Computed values

Crystal & Symmetry & System & Method & Remark & Result & measured \\
\hline
Co2FeSi & Fm-3m & ruthenium substituting for cobalt, 1 out of 16 & GGA-PBEsol & - & DOS within ~0.4 eV of EF 1.018 states/eV per atom; degree of spin polarisation around EF -63.20 %; largest single-site spin moment (m_max) 2.753 Bohr magnetons & - \\
Pt3TeS5 & Cm & - & rVV10 & without LO-TO splitting & maximum zone-center phonon frequency (no LO-TO splitting) 328 cm⁻¹ & - \\
Ga8N7P & Cm & neutral gallium vacancy defect (site 3 of 6), vs. pure elements, 32 atoms/cell & r²SCAN & - & defect formation energy 4.04 eV & - \\
CaTiP2O8 & C2/m & neutral phosphorus vacancy defect, vs. pure elements, 36 atoms/cell & r²SCAN & - & defect formation energy 11.29 eV & - \\
Ba2CaB2S6 & C2/m & - & M11 & - & computed widest band gap in the vicinity of the Fermi level 7.677 eV; computed highest occupied to lowest unoccupied eigenvalue gap 7.677 eV & - \\
BiSb3Te6 & P21/m & - & PET-MAD-S 1.6 (machine-learned potential) & - & volume 36.2 Å3/atom & - \\
Y6PdIn2 & P-62m & zirconium substituting for yttrium (14-fold site), 1 out of 18 & rev-vdW-DF2 & - & DOS within ~0.4 eV of EF 1.386 states/eV per atom & - \\
Sc4SbTe3 & Cmmm & - & r²SCAN & - & lattice constant a 8.342 Å; lattice constant b 11.78 Å; cell parameter along the c axis 4.162 Å & - \\
In2Ga2Al3N7 & R3m & - & GGA-PBEsol & - & C13 88.49 GPa; C33 374.7 GPa; C44 70.48 GPa; ν_VRH 0.286; HV (empirical estimate) 13.01 GPa & - \\
Ba2Rh & P-3m1 & neutral C interstitial, 36-atom cell & r²SCAN & - & maximum host-atom displacement 0.893 Å & - \\
CaZr4Zn5 & P4/mmm & - & r2SCAN+rVV10 & - & DOS within ~0.2 eV of EF 0.350 states/eV per atom & - \\
FeRhS4 & P21/c & (010)-oriented surface, slab thickness = 11.0 Å & HSE & doubtful & computed electronic band gap 0.63 eV & - \\
UHg2 & P6/mmm & (11-20)-oriented surface, slab thickness = 7.6 Å & LDA & - & magnetic moment per atom 1.04 μB/atom & - \\
Zr2NbMo3N6 & P312 & hafnium substituting for zirconium (site 1 of 2), 1 out of 6 & r²SCAN & - & DOS within ~0.4 eV of EF 0.380 states/eV per atom & - \\
CoNi4Si10 & C2/m & - & r2SCAN+SOC & - & DOS within ~0.4 eV of EF 0.199 states/eV per atom & - \\
Mg2OS & I-42d & - & MACE-MPA-0+D3(BJ) (machine-learned potential) & - & bulk modulus B0 74 GPa & - \\
chalcopyrite AgAlSe2 & - & zinc substituting for silver, 1 out of 10 & SOGGA & - & computed widest band gap in the vicinity of the Fermi level 0.971 eV; computed highest occupied to lowest unoccupied eigenvalue gap 0.000 eV & undoped AgAlSe2 (I-42d): band gap 2.5 eV \\
NbMoAs4 & P2/m & - & r²SCAN & - & volumetric mass density 7.687 g/cm3; average nearest-neighbor distance ⟨dNN⟩ 2.581 Å; lattice constant a 7.782 Å; lattice constant b 3.375 Å; cell parameter along the c axis 8.669 Å; cell angle beta (conventional cell) 112.0 deg & - \\
ZnSnPSb & Cc & - & PET-OMat-S (machine-learned potential) & - & VRH shear modulus G 27.99 GPa; polycrystalline Young's modulus (Hill) 70.53 GPa; ν_VRH 0.260; longitudinal sound speed in the polycrystalline material 4.125 km/s; polycrystalline transverse sound velocity 2.349 km/s; θD^el 257.3 K & - \\
CaRu2Ga3 & Cmcm & (110) surface, 12.1 Å film & LDA & - & vacuum work function 3.72 eV & - \\
TiNi9Zn2 & P4/mmm & neutral zinc vacancy defect, vs. pure elements, 48 atoms/cell & r²SCAN & - & defect formation energy 2.43 eV & - \\
HfRuRhIn & F-43m & neutral rhodium-on-hafnium antisite, 32-atom supercell & GGA-PBEsol & doubtful: the average over energy may be far from the value at the Fermi level itself, and can even change the other way & DOS within ~0.4 eV of EF 0.347 states/eV per atom & - \\
LiBaAlF6 & P312 & (11-20)-oriented surface, slab thickness = 10.3 Å & vdW-DF-C09 & - & ionization potential 7.74 eV & - \\
Hf2Ti4In2C & I4/mmm & neutral titanium-on-hafnium antisite, 36-atom supercell & r2SCAN+SOC & - & DOS within ~0.4 eV of EF 0.942 states/eV per atom & - \\
Ni6AgS8 & R-3 & Cl substituting for S (next to 1 Ag and 3 Ni), 1 in 16 & r²SCAN & - & substitution energy -0.04 eV & - \\
WTi5C4Si2 & P3m1 & - & GAM & - & DOS within ~0.4 eV of EF 0.300 states/eV per atom & - \\
YTaO4 & I41md & - & MS2 & - & computed min. direct gap 3.831 eV & YTaO4 (C2/c): band gap 5.0 eV (transmittance) \\
La4SnSb2 & I-42d & In substituting for Sn, 1 in 4 & r2SCAN+SOC & doubtful: it includes the strain energy of another functional's geometry & substitution energy 0.85 eV & - \\
Cr2Co3Ni3 & Pmmm & Mn substituting for Ni (next to 6 Co, 4 Cr and 2 Ni), 1 in 12 & GGA-PBEsol & doubtful & substitution energy -0.13 eV & - \\
CsNaPH & P3m1 & calcium substituting for sodium, 1 out of 9 & PET-OMat-S (machine-learned potential) & - & substitution energy -0.28 eV & - \\
Y2MnSe4 & I41/amd & iron substituting for manganese, 1 out of 4 & r2SCAN+rVV10 & doubtful: the cell isn't fully relaxed & computed widest band gap in the vicinity of the Fermi level 0.565 eV; computed highest occupied to lowest unoccupied eigenvalue gap 0.565 eV & - \\
MgFePO5 & P1 & neutral hydrogen at an interstitial site, 32-atom supercell & r2SCANh & doubtful & net μ_spin per cell 0.001 Bohr magnetons; largest single-site spin moment (m_max) 3.987 Bohr magnetons & - \\